DFT results

At the GGA-PBE level, VLi2Te2 (space group P-4m2) (in the unit cell of Li2VSe2) shows an average DOS within approximately ±0.2 eV of the Fermi level of 0.494 states/eV per atom, a degree of spin polarisation around EF of 95.09 % and a maximum local spin moment of 2.478 Bohr magnetons.
At the MACE-MPA-0 (machine-learned potential) level, Sn2TiSiO8 (space group Cmm2) shows a lowest zone-centre optic mode frequency (negative when imaginary) of 132.4 cm-1.
According to DFT-LDA, Rb3Cl2I (space group P-6m2) has an electron band mass of 0.38 m_0.
At the GW (G0W0 from PBE) level, Ruddlesden-Popper Sr2SnO4 (space group I4/mmm) (+1.5% biaxial strain in the (001) plane) shows a computed band-gap energy of 4.01 eV. Experiment gives unstrained Sr2SnO4 (Cmce) an optical gap of 4.6 eV (roughly, at an unstated temperature, by optical absorption).
At the r²SCAN+SOC level, PbCaLi (space group P-6m2) shows an average DOS within approximately ±0.2 eV of the Fermi level of 0.339 states/eV per atom.
At the GGA-PBE level, MnS (space group I-4m2) ((001)-plane biaxial strain: -2%) shows a computed band-gap energy of 1.09 eV.
According to LAK, NbWS4 (space group P-6m2) (remark: doubtful: it includes the strain energy of another functional's geometry) has a formation energy of -0.99 eV/atom.
According to DFT-LDA, AgFeNiAl (space group F-43m) has a magnetic moment of 0.75 μB/atom.
At the PBE+D3(BJ) level, Mg2AsCl (space group P3m1) shows a V/N of 22.8 Å3/atom.
At the B3LYP level, hexagonal La2O3 (space group P-3m1) shows a computed band-gap energy of 5.76 eV. Experimentally, it has a band gap of 6.0 eV (indirect, approximate).
According to GGA-PBEsol, Zr2PbBaO6 (space group P4/mmm) (+3% [110] uniaxial strain, lateral dimensions fixed) has a mean nearest-neighbour distance of 2.264 Å, a shortest bond length from Pb to its first coordination sphere of 2.947 Å and a maximum distance from Pb to its first-shell neighbors of 3.036 Å.
According to GGA-PBE, cubic SrVO3 (space group Pm-3m) (+1% biaxial strain in the (111) plane, other dimensions held) has an average DOS within approximately ±0.2 eV of the Fermi level of 0.320 states/eV per atom and a maximum local spin moment of 0.000 Bohr magnetons.
According to optB88-vdW, SnGeSi2O8 (space group Cmmm) (+1.6% biaxial strain in the (001) plane, other dimensions held) has a direction-averaged hole mass mh (harmonic mean) of 1.490 m_0.
According to SevenNet-0 (machine-learned potential), TiPO4 (space group Cmcm) (remark: doubtful: it relaxed to a cell whose proportions differ from the given one's by over 8%) has a V/N of 11.5 Å3/atom. As measured, it has a volume of 11.09 Å³/atom (diffraction).
At the MACE-MPA-0 (machine-learned potential) level, Sn7Ge3C2 (space group P3m1) shows a V/N of 27.7 Å3/atom.
According to rev-vdW-DF2, TaW2SnSe3S5 (space group P3m1) (+0.8% biaxial strain in the (0001) plane) (remark: doubtful: it includes the strain energy of another functional's geometry) has an E_strain of -0.726 meV/atom.
According to GGA-PBE, GeTaCSn (space group Pmm2) has an average DOS within approximately ±0.2 eV of the Fermi level of 0.567 states/eV per atom and a Fermi velocity averaged over the Fermi surface of 4.640 10⁵ m/s.
At the GGA-PBEsol level, NaAgO (space group P4/mmm) shows an incompressibility of 63 GPa.
At the PET-OMat-S (machine-learned potential) level, PbEuTe2 (space group R-3m) (+1.6% [0001] uniaxial strain, lateral dimensions fixed) shows an E_strain of 1.504 meV/atom and a uniaxial normal stress (compression negative) of 0.828 GPa.
At the GGA-PBE level, MoN (space group P6_3/mmc) (+1.6% (10-10) biaxial strain, out-of-plane dimension fixed) shows a mean nearest-neighbour distance of 2.180 Å, a shortest bond length from Mo to its first coordination sphere of 2.161 Å and a maximum distance from Mo to its first-shell neighbors of 2.244 Å.
At the GGA-PBE level, ZrCoH3 (space group Cmcm) (-1.5% biaxial strain in the (001) plane) shows a maximum distance from Zr to its first-shell neighbors of 2.267 Å and a lattice strain perpendicular to the (001) planes of 1.486 %.
According to PET-OMat-S (machine-learned potential), Ni2PdPt (space group I-4m2) has a C44 of 86.71 GPa, a Poisson's ratio (Voigt–Reuss–Hill average) of 0.348, an isotropic aggregate VP of 4.641 km s⁻¹, a polycrystalline shear wave velocity of 2.241 km s⁻¹ and a Debye temperature from elastic constants of 316.8 K.
According to r²SCAN, half-Heusler NiErSb (space group F-43m) (-2.25% (001) biaxial strain, out-of-plane dimension fixed) has a Fermi velocity averaged over the Fermi surface of 1.182 10⁵ m/s and a maximum local spin moment of 2.895 Bohr magnetons.
At the r²SCAN level, MoSiC2 (space group P6_3mc) (uniaxial strain ∥ [0001]: +2%) shows an average DOS within approximately ±0.2 eV of the Fermi level of 0.412 states/eV per atom.
According to PBE+D3(BJ), CuAu (space group Pm-3m) (remark: doubtful: it includes the strain energy of another functional's geometry) has an E − E(P-6m2) of -85.27 meV/atom.
At the MACE-MPA-0 (machine-learned potential) level, GeSe2 (space group P4_2/mnm) (remark: doubtful: it relaxed to a cell whose proportions differ from the given one's by over 8%) shows a V/N of 24.4 Å3/atom.
According to MACE-MPA-0 (machine-learned potential), Sn2PbCaO6 (space group Amm2) has a lowest zone-centre optic mode frequency (negative when imaginary) of -28.46 cm-1.
At the PET-OMAD-S (machine-learned potential) level, Cd4Te3Se (space group P-43m) ((111)-plane biaxial strain: +1.5%) shows a lowest zone-centre optic mode frequency (negative when imaginary) of 35.24 cm-1.
At the rev-vdW-DF2 level, ScGe2SbSe5 (space group P3m1) (uniaxial strain ∥ [1-100]: -3%) shows a lattice parameter a of 3.881 Å, a lattice parameter c of 16.11 Å, a density ρ of 5.483 g/cm³, a mean nearest-neighbour distance of 2.710 Å, a shortest bond length from Ge to its first coordination sphere of 2.709 Å and a maximum distance from Ge to its first-shell neighbors of 2.890 Å.
At the PET-MAD-S 1.6 (machine-learned potential) level, AuBiNF (space group P3m1) (remark: doubtful: it includes the strain energy of another functional's geometry) shows a formation energy of 0.13 eV/atom.
At the DFT-LDA level, SnCdF6 (space group R-3) (+4.5% (0001) biaxial strain, out-of-plane dimension fixed) (remark: doubtful: it relaxed to a cell whose proportions differ from the given one's by over 8%) shows an E_strain of 10.96 meV/atom and an average in-plane stress (tensile positive) of 2.363 GPa.
At the PET-OMat-S (machine-learned potential) level, InAuK2I6 (space group P4/mmm) shows an incompressibility of 20 GPa.